First-principles data

Crystal  Symmetry  System  expt.  Functional  Result
Cu<sub>2</sub>Mg  P6/mmm, No. 191  -  -  DFT-PBEsol  orientation-averaged ρλ product 7.305 10⁻¹⁶ Ω m²; in-plane ρλ product 7.334 10⁻¹⁶ Ω m²; ρλ along the c-axis 7.248 10⁻¹⁶ Ω m²; isotropic Poisson ratio (VRH) 0.310; longitudinal sound speed in the polycrystalline material 4.968 km/s; aggregate shear-wave velocity V<sub>S</sub> 2.605 km/s
GaAs  -  -  band gap = 1.42 eV (zincblende, 300 K, spectroscopic ellipsometry)  GW (G₀W₀@PBE)  calculated E<sub>gap</sub> 1.22 eV
ordered ZnSe<sub>0.5</sub>Te<sub>0.5</sub>  P-4m2, No. 115  -  ZnSe0.5Te0.5 (alloy, F-43m): band gap = 2.12 eV  PBEsol+D3  calculated minimum direct band gap 0.968 eV
rock-salt HfC  Fm-3m  -  a = 4.648 Å (B1), density = 12.7 g/cm³ (cubic)  DFT-PBEsol  unit cell dimension a 4.607 Å; ρ<sub>calc</sub> 12.94 g/cm3; average nearest-neighbor distance ⟨d<sub>NN</sub>⟩ 2.303 Å; shortest bond length from C to its first coordination sphere 2.303 Å; longest C bond length in the first coordination shell 2.303 Å
breithauptite (NiSb)  -  under 20 GPa  NiSb (P63/mmc) at ambient pressure: volume = 17.28 Å³/atom (diffraction)  DFT-PBEsol  V/N 15.0 Å3/atom
GaBNP  P3m1, No. 156  -  -  TPSS  conduction-band effective mass 0.22 m_e
antifluorite Na<sub>2</sub>S  -  under 2 GPa  -  DFT-PBE  calculated E<sub>gap</sub> 2.60 eV
TiHf<sub>2</sub>C<sub>2</sub>N  P-3m1, No. 164  -  -  DFT-PBEsol  V/N 11.2 Å3/atom